With r2SCAN, we obtain for NaLi4Ba (space group #216) a volume per atom of 31.5 A^3/atom.

Calculations on ordered LaGa0.5Al0.5O3 (space group #148) with r2SCAN yield a crystal density of 6.89 g cm⁻³, an energy above the lowest-energy combination of other phases of 4 meV atom⁻¹ and an atomisation energy per atom of 6.42 eV/atom.

Calculations on Tl2PbGeTe4 (space group #121) with HSE06 yield a calculated direct band gap of 0.72 eV.

With PBE, we obtain for Cr5B3 (space group #140) a crystal density of 6.61 g cm⁻³, an energy above the lowest-energy combination of other phases of -6 meV atom⁻¹, an atomisation energy per atom of 5.34 eV/atom and a density of states at the Fermi level of 0.78 per eV per atom.

Calculations on rock-salt AgBr (space group Fm-3m) with HSE06 yield a calculated bandgap of 2.03 eV. Experimentally, it has a band gap of 2.5 eV (powder, UV-vis diffuse reflectance).

Calculations on YbNi4B (space group #191) with r2SCAN yield a crystal density of 9.65 g cm⁻³, an energy above the lowest-energy combination of other phases of -29 meV atom⁻¹, an atomisation energy per atom of 4.86 eV/atom and a density of states at the Fermi level of 1.05 per eV per atom.

Calculations on CuCl (space group #173) with r2SCAN yield a net spin moment of 0.00 μ_B/atom.

Calculations on Ni2NbGe (space group #225) with r2SCAN yield a formation enthalpy of -0.23 eV/atom.

With r²SCAN+U+rVV10, we obtain for WCl4 (space group #37) a net spin moment of 0.40 μ_B/atom.

Calculations on MnB2O4 (space group C2/c) with r²SCAN+U yield an energy above the lowest-energy combination of other phases of 27 meV atom⁻¹.

With r2SCAN, we obtain for Rb2NiAs2 (space group #63) a crystal density of 4.18 g cm⁻³, an energy above the lowest-energy combination of other phases of 179 meV atom⁻¹, an atomisation energy per atom of 2.72 eV/atom and a density of states at the Fermi level of 0.55 per eV per atom.

Calculations on Er3Nb2B10 (space group P6/mmm) (no spin) with PBE yield a B0 of 212 GPa.

With r²SCAN+rVV10, we obtain for Cs2Ni3S4 (space group #70) a crystal density of 4.46 g cm⁻³, an energy above the lowest-energy combination of other phases of -99 meV atom⁻¹ and an atomisation energy per atom of 4.08 eV/atom.

With r2SCAN, we obtain for HfFe3Ir8 (space group #189) a net spin moment of 0.00 μ_B/atom.

Calculations on L12 Pd3Au with r²SCAN+rVV10 yield a highest magnetic moment on any atom of 0.24 Bohr magnetons, a magnetization of 0.14 T and an unsigned degree of spin polarisation at EF of 32 %.

Calculations on SrCdO2 (space group #65) (compare: structure) with BEEF-vdW yield a BEEF-vdW formation energy of -1.944 eV/atom, a BEEF-vdW ensemble spread in E_form of 0.288 eV/atom, an ensemble standard deviation of the energy relative to the lower-energy structure reported in its trial of 15 meV atom⁻¹ and a percentage of ensemble members favoring it over the trial's reported lower-energy structure of 20 %.

With r²SCAN+U, we obtain for RbVF3 (space group #221) a volume per atom of 14.7 A^3/atom. Experimentally, it has a volume of 14.63 Å³/atom (diffraction).

Calculations on CaMg2Sb2 (space group #164) with r2SCAN yield a crystal density of 3.87 g cm⁻³, an energy above the lowest-energy combination of other phases of -98 meV atom⁻¹ and an atomisation energy per atom of 3.01 eV/atom. Experiment gives it a density of 3.95 g/cm³ (Al2CaSi2 type, direct density measurement).

Calculations on ScCo2 (space group #194) with r2SCAN yield a formation enthalpy of -0.27 eV/atom. When ScCo2 (Fd-3m) is measured, the formation enthalpy is -97.5 kJ/mol (give or take 0.022, by direct synthesis calorimetry).

With PBE, we obtain for Cr2PdPt (space group #123) a net spin moment of 0.00 μ_B/atom.

With r²SCAN+D4, we obtain for SbI3Cl6 (space group #5) a net spin moment of 0.00 μ_B/atom.

With r2SCAN, we obtain for TlBa2Ca2Cu3O9 (space group #123) a net spin moment of 0.00 μ_B/atom.

With r²SCANh, we obtain for Sr2YTaO6 (space group I4/m) a formation enthalpy of -3.47 eV/atom.

With r2SCAN, we obtain for Np3Zr2Si4 (space group P21/c) a crystal density of 8.65 g cm⁻³, an energy above the lowest-energy combination of other phases of 1 meV atom⁻¹, an atomisation energy per atom of 5.50 eV/atom and a density of states at the Fermi level of 0.69 per eV per atom.